formula, space group, method, volume per atom [Å3/atom], experiment
Lu4S3Se, Pm-3m, DFT (PBEsol), 19, -
AlNNiO, P4/nmm, PET-OMAD-S (machine-learned potential), 10, -
Bi6CeLa2Sn3, C2/m, PET-OMat-S (machine-learned potential), 30, -
I5K2Mn, I4mm, HSE06 hybrid DFT, 44, -
elpasolite cesium sodium lanthanum chloride, -, r2SCAN meta-GGA, 33, -
Ba2GeN4Si, I-4, MACE-MPA-0 (machine-learned potential), 15, -
Ir4Ni, I4/m, PET-OMat-S (machine-learned potential), 14, -
BF5Sr, Amm2, DFT (PBEsol), 12, -
K2NiF4-type calcium orthogermanate, -, DFT (PBEsol), 12, "Ca2GeO4 (Pnma): volume = 14.46 Å³/atom (295 K, diffraction)"
Ba2I2MgS2, I4/mmm, DFT-LDA, 30, -
Fr2Ni3S4, Fmmm, DFT (PBEsol), 25, -
CdHgTe4Zn2, Cm, Stillinger-Weber (force field), 31, -
In6NP2Ti6, C2/m, PET-OMAD-S (machine-learned potential), 18, -
Cd3Zn2Se5, Cm, WC, 26, -
MgScSnZr5, Amm2, r2SCAN meta-GGA, 22, -
HfZr2TiS8, P2, PET-MAD-S 1.6+D3(BJ) (machine-learned potential), 22, -